Calculated properties

Formula, Symmetry, Case, Method, Remark, Result, expt.
Sr₂TiMnO₆, "P4/mmm, no. 123", -, PBEsol, not the ground state; doubtful, D(E) averaged from about 0.2 eV below to about 0.2 eV above EF 0.090 states/eV per atom; spin polarization P close to the Fermi level 94.78 %, -
C15 TaV2, Fd-3m, -, PBEsol, -, D(E) averaged from about 0.2 eV below to about 0.2 eV above EF 1.323 states/eV per atom, -
PtNiGeSi, "Pmn2₁, no. 31", +0.8% [001] uniaxial strain, PBE, -, D(E) averaged from about 0.2 eV below to about 0.2 eV above EF 0.273 states/eV per atom, -
TiMoN₂, "Pmm2, no. 25", -, LDA, doubtful, D(E) averaged from about 0.2 eV below to about 0.2 eV above EF 0.085 states/eV per atom, -
ordered Zr₀.₂₅Ti₀.₇₅Si₀.₅Ge₀.₅, "Pmm2, no. 25", P = 16 GPa, LDA, -, D(E) averaged from about 0.2 eV below to about 0.2 eV above EF 0.533 states/eV per atom, -
LaGa₂, "P6/mmm, no. 191", -, revPBE, -, D(E) averaged from about 0.2 eV below to about 0.2 eV above EF 0.528 states/eV per atom; average Fermi velocity 4.860 10⁵ m/s, -
AuCu3Sn4, P2/m, -1.5% uniaxial strain along [100], PBEsol, "doubtful: the k-mesh, or the interpolation on it, may be too coarse", D(E) averaged from about 0.2 eV below to about 0.2 eV above EF 0.314 states/eV per atom, -
PdPtSi₂, "P2₁/m, no. 11", -1.5% [010] uniaxial strain, PBEsol, "doubtful: the k-mesh, or the interpolation on it, may be too coarse", D(E) averaged from about 0.2 eV below to about 0.2 eV above EF 0.247 states/eV per atom, -
chromium(III) telluride (Cr₂Te₃), "R-3, no. 148", -, WC, -, D(E) averaged from about 0.2 eV below to about 0.2 eV above EF 0.301 states/eV per atom; spin polarization P close to the Fermi level 82.17 %; largest atomic spin magnetic moment 3.213 μ_B, "Cr2Te3 (trigonal, Cr-deficient NiAs-type, P-31c): ordered moment 2.6 μB (for Cr, neutron diffraction)"
nickel (Ni), -, -, RPBE, -, D(E) averaged from about 0.2 eV below to about 0.2 eV above EF 1.707 states/eV per atom; average Fermi velocity 2.769 10⁵ m/s; spin polarization P close to the Fermi level -79.04 %; shear modulus (VRH average) 91.02 GPa; polycrystalline Young's modulus (Hill) 234.0 GPa; single-crystal elastic constant C11 257.9 GPa, "shear modulus 80 GPa, Young's modulus 210 GPa (298 K), C11 261.2 GPa (0 K)"
ordered Ta₀.₇₅Nb₀.₂₅C, "Cmmm, no. 65", -, PBEsol, -, D(E) averaged from about 0.2 eV below to about 0.2 eV above EF 0.322 states/eV per atom, -
AgO₂, "P4₂/mnm, no. 136", -, PBEsol, -, D(E) averaged from about 0.2 eV below to about 0.2 eV above EF 0.366 states/eV per atom, -
L10 NiCu, -, -, PBE, doubtful, D(E) averaged from about 0.2 eV below to about 0.2 eV above EF 1.083 states/eV per atom, -
Sb₂S₂Te, "I4/mmm, no. 139", P = 2 GPa, PBE, doubtful, D(E) averaged from about 0.2 eV below to about 0.2 eV above EF 0.130 states/eV per atom, -
CsCl-type LaHg, Pm-3m, -, PBEsol+SOC, -, D(E) averaged from about 0.2 eV below to about 0.2 eV above EF 1.361 states/eV per atom; average Fermi velocity 3.272 10⁵ m/s, -
ordered HgGa₀.₅Al₀.₅O₂, "P-3m1, no. 164", -, PBEsol, -, D(E) averaged from about 0.2 eV below to about 0.2 eV above EF 0.466 states/eV per atom, -